DFT results

tetragonal PSiTi (No. 129), uniaxial strain ε = +1.5% along [110] / PBEsol / calculated band gap 0.00 eV
AgPtAu6 (I4/mmm), +2.25% biaxial strain in the (110) plane / HSE06 / calculated band gap 0.00 eV
trigonal lutetium silver molybdenum oxide LuAgMo2O8 (No. 164), under 10 GPa pressure / OFR2 / calculated band gap 2.90 eV; vs measured: LuAgMo2O8 (scheelite-type, I41/a) at ambient pressure: band gap 3.08 eV
trigonal hafnium tantalum niobium nitride Hf3Ta2NbN6 (No. 156) / PBEsol / calculated band gap 0.00 eV
trigonal zirconium chromium aluminum carbide Zr3CrAl2C2 (No. 156) / HSEsol / calculated band gap 0.00 eV
S (C2/c) / MS0 / calculated band gap 2.83 eV; vs measured: S (native sulfur, Fddd): band gap 2.6 eV (approximate)
tetragonal Ba5Sr3Ca2Zn2 intermetallic (No. 107), I4mm-ordered, unlike-pair fraction 47% / r²SCAN / calculated band gap 0.00 eV
cubic potassium tantalate (No. 221), -0.5% isotropic strain within the (110) plane / LDA / calculated band gap 2.04 eV; vs measured: unstrained KTaO3 (Pm-3m): band gap 3.5 eV (powder, diffuse reflectance)
tetragonal SrHg2Ga2 intermetallic (No. 129) / PBEsol / calculated band gap 0.00 eV
Mo2C (Pbcn), +0.5% biaxial strain in the (100) plane / r²SCAN / calculated band gap 0.00 eV; vs measured: unstrained Mo2C (Pbcn): band gap 0 eV (a metal, no gap)
hexagonal Pb5Se4Te (No. 194) / HSE06 / calculated band gap 1.33 eV
trigonal lead tin selenide Pb5SnSe6 (No. 164), +3% [0001] uniaxial strain, lateral dimensions fixed / HSE06 / calculated band gap 0.51 eV
monoclinic lanthanum ruthenium lead silicide LaRuPbSi (No. 11), uniaxial strain ε = +2% along [010] / HSE06 / calculated band gap 0.00 eV
hexagonal scandium cobalt gallium germanide Sc3CoGa3Ge2 (No. 189), uniaxial strain ε = -0.75% along [1-100] / HSE06 / calculated band gap 0.00 eV
orthorhombic titanium vanadium silicide Ti2VSi3 (No. 38), -1% isotropic strain within the (010) plane / LDA / calculated band gap 0.00 eV
cubic titanium aluminum nitride Ti3AlN (No. 221), -3% isotropic strain within the (111) plane / WC / calculated band gap 0.00 eV